Compound  Symmetry  Case  Theory  Theoretical band-gap energy [eV]  lab value
ZrGe3O8  Cmmm  -  HSE03  3.79  -
cubic sodium tantalate  -  -1.5% uniaxial strain along [001]  GW (G0W0 from PBE)  3.43  unstrained NaTaO3 (Pnma): optical gap 4.0 eV (at room temperature, from the onset of optical absorption)
SnHf2S6  -  freestanding sheet  HSEsol  1.83  -
In3PAs2  C2221  -  HSE06 hybrid DFT  0.71  In3PAs2 (alloy, F-43m): band gap 0.7 eV (0 K, transmission edge and photoluminescence)